Formula  Symmetry  System  Functional  Remark  Result  observed
cubic perovskite BaMoO$_{3}$  -  -  r²SCAN+rVV10  -  B$_{0}$ 190 GPa  -
monoclinic Zn$_{3}$Se$_{2}$S(0 1 0) surface  Cc, monoclinic  -  r²SCAN+rVV10  -  surface energy 0.59 J/m2  -
Hf2B3  Cmcm  -  LDA  -  total magnetic moment per atom 0.00 μB per atom  -
monoclinic HfS$_{3}$  P2$_{1}$/m, monoclinic  -  G0W0 with spin-orbit coupling  -  calculated energy gap 2.36 eV  band gap = 1.95 eV
Ca16GeMo15O48  P-1  -  r²SCAN+U  -  volume 11.9 Å^3/atom  -
tetragonal Ba$_{2}$SbH(0 0 1) surface  P4/nmm, tetragonal  against: InP  band alignment (HSE06, as a correction to r²SCAN+rVV10)  -  HSE06 conduction band offset relative to InP 2.65 eV; HSE06 VBO for holes coming from InP -2.88 eV; barrier height min(Φ$_{e}$, Φ$_{h}$) from InP at the HSE06 level -2.88 eV  -
monoclinic Cu$_{2}$ZnSiSeS$_{3}$(1 0 1) surface  Pc, monoclinic  -  r²SCAN  -  surface energy 0.50 J/m2  -
Sr3Ga2O6  C2/m  -  DD-r²SCANH with spin-orbit coupling  -  calculated energy gap 6.12 eV  -
tau-V$_{2}$Co$_{21}$B$_{6}$  -  -  r²SCAN  -  lowest antisite pair formation energy 0.61 eV  -
orthorhombic Ca$_{2}$AgSi$_{3}$  Fmmm, orthorhombic  -  r²SCAN  -  formation energy from the elements -0.52 eV atom⁻¹  -
tetragonal La$_{3}$Rh$_{2}$B$_{2}$N$_{3}$(1 1 2) surface  I4/mmm, tetragonal  -  r²SCAN  -  surface energy 1.20 J/m2  -
monoclinic Cu$_{2}$CdSiSeS$_{3}$  Cm, monoclinic  -  r²SCAN  -  calculated direct band gap 1.24 eV  -
tetragonal AgCuZnSiTe$_{4}$(1 1 0) surface  I$\bar{4}$, tetragonal  -  r²SCAN  on (110), next to Cu and Zn  DFT-r2SCAN reaction barrier for H$_{2}$ dissociation from the adsorbed molecular precursor 0.65 eV; dissociative adsorption barrier of gas-phase H$_{2}$ (r2SCAN) 0.495 eV; H$_{2}$ dissociation TS energy (r2SCAN) 0.50 eV  -
alpha-GaPO$_{4}$  -  -  r²SCAN+rVV10  -  volume 12.5 Å^3/atom  volume = 12.74 Å³/atom (293 K, diffraction)
monoclinic Mg$_{2}$CdS$_{3}$  Cc, monoclinic  -  r²SCAN+rVV10  -  conduction-band density of states effective mass 0.26 m_0; hole DOS mass 3.41 m_0; smallest vertical gap to the next band up among states near the conduction band edge 1.46 eV; m*$_{e}$ along the lightest axis 0.26 m_0; maximum directional electron effective mass 0.27 m_0; splitting between the spin-up and spin-down conduction band minima 0.00 eV  -
Sr3AlO4F  I4/mcm  -  HSE06  -  calculated energy gap 5.92 eV  -
rhombohedral MgB  R$\bar{3}$m, rhombohedral  rich: Mg  r²SCAN  -  E$_{surf}$ for the lowest-energy termination of the most easily formed face in the Mg-rich limit 0.74 J/m2; WF of the most easily formed facet in its most stable termination at the magnesium-rich chemical potential limit 3.95 eV  -
orthorhombic AlTaO$_{4}$(0 0 1) surface  Pbcn, orthorhombic  -  HSE06, as a correction to r²SCAN  -  depth of the HSE06 conduction band minimum below the vacuum level 3.94 eV; ionisation potential at the HSE06 level 8.93 eV  -
orthorhombic Fe$_{2}$Ni(1 3 1) surface  Cmcm, orthorhombic  -  RPBE  on (131), O next to Fe, H to Fe and Ni  DFT-RPBE H$_{2}$O dissociation barrier starting from the gas-phase molecule 0.57 eV; ΔE‡(H$_{2}$O* dissociation, RPBE) 0.78 eV; RPBE transition-state energy for H$_{2}$O dissociation 0.574 eV; final-state energy E$_{FS}$ for H$_{2}$O dissociation (adjacent fragments, RPBE) -0.53 eV  -
trigonal Bi$_{7}$Ru$_{16}$VO$_{48}$  P$\bar{3}$1m, trigonal  -  r²SCAN  -  B$_{0}$ 147 GPa  -
hexagonal MnRuAs  P$\bar{6}$2m, hexagonal  -  r²SCAN  -  lowest antisite pair formation energy 0.99 eV  -
trigonal Mn$_{3}$Si$_{2}$Se$_{6}$(0001) surface  P$\bar{3}$1c, trigonal  -  the study of adsorption in HSE06 (starting from r²SCAN+rVV10's structures)  -  E$_{ads}$ of CO (HSE06) -0.55 eV  -
monoclinic Ni$_{5}$B$_{2}$(3 0 $\bar{1}$) surface  C2/c, monoclinic  spin-unpolarized  PBEsol  -  surface energy 2.82 J/m2  -
orthorhombic Ag$_{2}$InTe$_{3}$  Imm2, orthorhombic  -  r²SCAN+rVV10  -  B$_{0}$ 46 GPa  -
calcite-type MgCO$_{3}$  -  -  r²SCAN  -  total magnetic moment per atom 0.00 μB per atom  -
rhombohedral Pd$_{3}$Se$_{8}$  R$\bar{3}$, rhombohedral  -  r²SCAN+rVV10  -  volume 21.1 Å^3/atom  -
rhombohedral Sc$_{5}$PTe$_{4}$  R$\bar{3}$m, rhombohedral  -  r²SCAN+rVV10  -  elongation of the Wulff polyhedron 1.03; degree of flatness of the equilibrium particle shape 1; area-weighted mean surface energy from the Wulff construction 0.65 J/m2; nanoparticle formation energy (size 5 nm) -1.260 eV atom⁻¹; Wulff shape sphericity Ψ 0.82  -
tephroite (Mn$_{2}$SiO$_{4}$)  -  -  HSE06  -  calculated direct band gap 3.80 eV  -
rhombohedral BiGaO$_{3}$  R3c, rhombohedral  -  HSE06  -  formation energy from the elements -1.48 eV atom⁻¹  -
orthorhombic BaAu$_{2}$SiSe$_{4}$  I222, orthorhombic  -  r²SCAN+rVV10  -  formation energy from the elements -0.84 eV atom⁻¹  -
hexagonal Pt$_{2}$InSb  P$\bar{6}$m2, hexagonal  -  r²SCAN+rVV10  -  mass density 12.92 g/cc; E$_{compound}$ − E$_{competing}$ phases -2 meV/atom; cohesive energy 4.98 eV atom⁻¹; N(E$_{F}$) 0.36 per eV per atom  -
orthorhombic Mg$_{3}$SeS$_{2}$  Cmc2$_{1}$, orthorhombic  -  HSE06  -  calculated energy gap 4.15 eV  -